DFT results

Crystal & Space group & System & Theory & Remark & Result & observed \\
\hline
GaAuZr & P63/mmc & - & mBEEF & - & calculated electronic band gap 0.00 eV & - \\
NiCoLa2 & P-6m2 & 2:2 superlattice & MACE-MPA-0 (machine-learned potential) & - & formation energy from the elements -0.19 eV/atom & - \\
NbSiC2 & Pmc21 & - & r2SCAN meta-GGA & - & mass density 5.094 g/cm³; mean nearest-neighbor separation 1.923 Å; unit-cell parameter a 3.286 Å; lattice parameter b 6.119 Å; c 4.701 Å; mean nearest-neighbour (NN) distance of niobium for a coordination number of 4 2.144 Å & - \\
Ge2STe & Pm & - & rev-vdW-DF2 & doubtful & refractive index at 589 nm 4.664 & - \\
RbHSO3 & P-1 & - & GGA-PBEsol & - & cell volume per atom 14.9 Å3/atom & - \\
MoTiS2TeSe & P3m1 & 1:1 superlattice & rVV10 & - & calculated electronic band gap 0.00 eV & - \\
InCuV & P4/nmm & - & PET-OMat-S (machine-learned potential) & - & formation energy from the elements 0.06 eV/atom & - \\
Ga2Mn2Se5 & - & atomically thin sheet, parallel bilayer, Se-on-Ga stacking & PBEsol+DMFT & - & calculated electronic band gap 0.57 eV & - \\
LaCmBr6 & P-6 & - & GGA-PBEsol & doubtful & CBM effective mass 7.53 m_e & - \\
InCuBr4 & I-4 & - & HSE06 hybrid DFT & - & cell volume per atom 35.2 Å3/atom & - \\
TiWTa2 & P4/mmm & - & MS-B86bl & - & density of states within about 0.4 eV of the Fermi energy 1.304 states/eV per atom & - \\
WMoTa2N2 & P4mm & 1:1 superlattice & r2SCAN meta-GGA & - & cell volume per atom 12.4 Å3/atom & - \\
La2SrBaN2O2 & R3m & 2:2 superlattice & HSE06 hybrid DFT & - & cell volume per atom 18.9 Å3/atom & - \\
Co8Fe2WNb & P-4m2 & 1:1 superlattice & HSE06 hybrid DFT & - & total magnetic moment per atom 1.60 μB/atom & - \\
Pt2Ir2PdV & C2/m & 1:1 superlattice & GGA-PBEsol & - & density of states within about 0.4 eV of the Fermi energy 1.184 states/eV per atom & - \\
NbTaN2 & Pmma & 3:3 superlattice & r2SCAN-L & doubtful: it includes the strain energy of another functional's geometry & formation energy from the elements -1.24 eV/atom & - \\
MoPd3 & I4/mmm & - & GGA-PBEsol & - & density of states within about 0.4 eV of the Fermi energy 0.772 states/eV per atom & - \\
MgCaSrH6 & P3m1 & 1:1 superlattice & GGA-PBEsol & - & vt (polycrystal) 3.929 km/s; Debye temperature derived from elastic moduli 580.9 K & - \\
fluorite-type nickel disilicide & - & - & SevenNet-0 (machine-learned potential) & - & cell volume per atom 13.4 Å3/atom & volume 13.17 Å³/atom (diffraction) \\
Zn2Sc3Y3N2 & R-3m & 2:2 superlattice & HSE06 hybrid DFT & - & density of states within about 0.4 eV of the Fermi energy 0.462 states/eV per atom & - \\
HgHf2N & P63/mmc & - & HSE12+SOC & - & calculated electronic band gap 0.00 eV & - \\
BSe & - & sheet & r2SCAN+D3(BJ) & - & electron affinity 2.87 eV & - \\
GaAlS2Te & Imm2 & 1:1 superlattice & TASK & - & optical absorption threshold at 10 per micron 3.674 eV; 589 nm reflectivity 15.96 %; refractive index at 589 nm 2.330; 589 nm extinction coefficient 0.000; refractive index at 193 nm 2.612; 193 nm extinction coefficient 1.297 & - \\
Pb3Fe2Mn4Ge3 & Pmmm & 1:1 superlattice & GGA-PBEsol & - & mass density 9.716 g/cm³; mean nearest-neighbor separation 2.521 Å; unit-cell parameter a 4.275 Å; lattice parameter b 5.293 Å; c 8.845 Å; mean nearest-neighbour (NN) distance of germanium for a coordination number of 6 2.565 Å & - \\